Calculated properties

formula & symmetry & system & observed & functional & result \\
\hline
Nb3V2TaN6 & P-62m, #189 & (10-10) slab, thickness t = 8.7 Å & - & MS2 & density of states N(E) averaged over approximately E_F ± 0.2 eV 0.617 states/eV per atom \\
orthorhombic PdGe & - & - & volume = 15.75 Å³/atom (diffraction) & PBE & mean atomic volume 17 Å3/atom \\